Simulation summary

Within GGA-PBE, a neutral nitrogen vacancy (site 3 of 4) in yttrium scandium nitride (YSc₂N₃) (space group P2/m, #10) (supercell of 24 atoms) is found to have an average outward relaxation of the first-neighbor shell around the defect of 0.068 Å and a maximum displacement of a host atom from its unrelaxed position of 0.122 Å. Within GGA-PBE, a (112̄0)-oriented surface of Si₂CGe (space group R3m, #160) (3.5 Å thick film) is found to have a calculated minimum direct band gap of 1.083 eV. orthorhombic CrB was studied in GGA-PBEsol, where its density of states N(E) averaged over approximately EF ± 0.4 eV equals 0.676 states/eV per atom. Within HSE06 hybrid DFT, InAlAsSb (space group R3m, #160) is found to have a calculated largest Eg near the Fermi energy of 0.886 eV and a calculated electronic gap between occupied and empty levels of 0.886 eV. Within SevenNet-l3i5 (machine-learned potential), lanthanum aluminum gallium oxide (La₃Al₂GaO₉) (space group P3̄m1, #164) is found to have a ΔEf of -3.1 eV atom⁻¹. Within GGA-PBEsol, Na₂H₈AsPO₁₀ (space group Pm, #6) is found to have a ΔEf of -1.5 eV atom⁻¹. A (110)-oriented surface of B2 WMo (space group Pm3̄m, #221) (13.3 Å thick film) was studied in GGA-PBEsol, where its mean nearest-neighbour distance equals 2.671 Å, its z_max − z_min of the slab's atomic positions equals 11.00 Å and its shortest interatomic contact equals 2.633 Å. A (112̄0)-oriented surface of AlBP₂ (space group P3m1, #156) (10.5 Å thick film) was studied in GGA-PBEsol, where its electron affinity (EA) equals 4.2 eV. A (110)-oriented surface of niobium nickel silicide (NbNiSi) (space group F4̄3m, #216) (9.8 Å thick film) was studied in PBE+rVV10L, where its density of states N(E) averaged over approximately EF ± 0.2 eV equals 0.421 states/eV per atom. Within PET-MAD-S 1.6 (machine-learned potential), HfZr₂CN₂ (space group Imm2, #44) is found to have an incompressibility of 208 GPa. Within DFT-LDA, InGa₅As₂Sb₄ (space group P1, #1) is found to have a calculated electronic gap between occupied and empty levels of 0.000 eV. Measurements on bulk HfO2 (monoclinic, P21/c) find a smallest direct gap of 5.61 eV (powder, 300 K, diffuse reflectance). A (100)-oriented surface of t-HfO₂ (5.4 Å thick film) was studied in HSE06@PBE, where its calculated minimum direct band gap equals 4.290 eV. Within PBE+D3(BJ), an atomically thin sheet of Bi₂Te₂S (space group R3̄m, #166) (2-layer slab) is found to have a mean nearest-neighbour distance of 3.009 Å, a vertical height h between the lowest and highest atoms of 16.89 Å and an average layer-to-layer distance of 9.847 Å. Within GGA-PBEsol, a neutral Ta vacancy in Ta4N5 (space group I4/m) (36-atom cell) is found to have a density of states N(E) averaged over approximately EF ± 0.4 eV of 0.190 states/eV per atom. Within GGA-PBE, a (100)-oriented surface of tantalum niobium nitride (TaNbN) (space group P4/nmm, #129) (4.7 Å thick film) is found to have a WF of 3.8 eV. Within HSE06@PBE, lead tungsten molybdenum oxide (Pb₂WMoO₈) (space group C2, #5) is found to have a calculated largest Eg near the Fermi energy of 4.351 eV and a calculated electronic gap between occupied and empty levels of 4.351 eV. A (101̄0)-oriented surface of potassium silver bromide (KAgBr₂) (space group P3̄m1, #164) (7.3 Å thick film) was studied in PBE+D3, where its electron affinity (EA) equals 3.1 eV. Within GGA-PBE, a (112̄0)-oriented surface of Al₂NP (space group P3m1, #156) (7.0 Å thick film) is found to have an ionisation energy of 5.3 eV. Gold incorporated on the nickel sublattice in MnP-type NiSi (12.5% Au doping) was studied in GGA-PBE, where its lattice parameter a equals 5.258 Å, its b-axis lattice constant equals 3.416 Å, its c-axis length equals 5.720 Å, its average bond length at the dopant site (10 nearest neighbors) equals 2.620 Å and its volume change per atom equals 5.065 %. Within GGA-PBEsol, silver lutetium boride (Ag₂LuB₆) (space group Cmmm, #65) is found to have a density of 8.136 g/cc, a mean nearest-neighbour distance of 2.026 Å, a lattice parameter a of 3.131 Å, a b-axis lattice constant of 15.75 Å, a c-axis length of 3.772 Å and a mean interatomic distance between silver and its 12 nearest neighbouring atoms of 2.584 Å. HfPt₂Se₂S₃Te (space group Cm, #8) was studied in r2SCAN+D3(BJ), where its HfPt₂Se₅Te–HfPt₂S₅Te mixing energy (Cm endmembers as reference) equals -7.872 meV per atom. Within GGA-PBEsol, a (010)-oriented surface of intermetallic CoNi₂Al₃ (space group P2₁/m, #11) (4.0 Å thick film) is found to have an E_surf of 2.0 J m-2. cadmium mercury telluride (Cd₃Hg₂Te₅) (space group R3m, #160) was studied in PBE+D4, where its C33 equals 61.73 GPa, its C44 equals 9.85 GPa and its VRH Poisson's ratio equals 0.371. A neutral indium vacancy in indium gallium arsenide (InGa₂As₃) (space group Cm, #8) (pure-element reservoirs, 30-atom supercell) was studied in PET-MAD-S 1.6 (machine-learned potential), where its E_f equals 3.5 eV. Within PW91, a (110)-oriented surface of hafnium platinum silicide (HfPtSi) (space group F4̄3m, #216) (8.6 Å thick film) (remark: doubtful: it includes the strain energy of another functional's geometry) is found to have an E_surf of 2.2 J m-2. When LiNbO3 (R3c) is measured, the formation enthalpy is -1342 kJ/mol (rhombohedral, powder, 298 K, oxide melt solution calorimetry with thermochemical cycle). Within GGA-PBEsol, trigonal LiNbO₃ (remark: doubtful: it includes the strain energy of another functional's geometry) is found to have a ΔEf of -2.7 eV atom⁻¹. Within rSCAN, indium incorporated on the silicon sublattice in fluorite-type NiSi₂ (substitution level 1/16) (remark: doubtful: it includes the strain energy of another functional's geometry) is found to have a substitution energy of 0.9 eV. Within GGA-PBE, a (010)-oriented surface of FeB-type HfSi (space group Pnma, #62) (5.7 Å thick film) is found to have a density of states N(E) averaged over approximately EF ± 0.2 eV of 0.386 states/eV per atom. When undoped KTaO3 (cubic perovskite, Pm-3m) is measured, the band gap is 3.62 eV (286 K, second of two analyses of same data, Faraday effect). Within GGA-PBEsol, a neutral potassium vacancy in cubic perovskite KTaO₃ (supercell of 35 atoms) is found to have a calculated largest Eg near the Fermi energy of 2.213 eV and a calculated electronic gap between occupied and empty levels of 0.000 eV. A sheet of Sb4Se3Te3 (space group C2/m) (2 layers) was studied in PBE+D3(BJ), where its directionally averaged hole effective mass (harmonic mean) equals 0.245 m0. In the lab, SiO2 (amorphous) shows an ionisation energy of 9.4 eV. Within r2SCAN meta-GGA, a (100)-oriented surface of low cristobalite (SiO₂) (5.0 Å thick film) is found to have an ionisation energy of 8.9 eV. Mercury incorporated on the copper sublattice in copper aluminum gallium oxide (Cu₂AlGaO₄) (space group P3̄m1, #164) (substitution level 1/8) was studied in GGA-PBE, where its lattice parameter a equals 2.955 Å, its c-axis length equals 11.73 Å, its average bond length at the dopant site (2 nearest neighbors) equals 2.182 Å and its volume change per atom equals 2.674 %.